DFT results

compound	symmetry	theory	remark	enthalpy of formation [eV/atom]	observed
CdNi2Sm3	#227	PBE	-	-0.16	-
CaCdHg6S8	P-42m	LDA	-	-0.53	-
Ag3Au3Sn2	#187	AM05	doubtful: it includes the strain energy of another functional's geometry	-0.07	-
Al5CuNi	#8	LAK	doubtful: it includes the strain energy of another functional's geometry	-0.18	-
LuPO4	P6422	MACE-MPA-0 (machine-learned potential)	-	-3.17	LuPO4 (I41/amd): formation enthalpy -1956 kJ/mol (powder, 298.15 K, oxide-melt solution calorimetry)
As3Ga5InP3	#6	PBE	doubtful: it includes the strain energy of another functional's geometry	-0.34	-
SrSc2ZrO6	R32	PW91	doubtful: it includes the strain energy of another functional's geometry	-3.29	-
Al2As2GaSb	#156	PBEsol	-	-0.26	-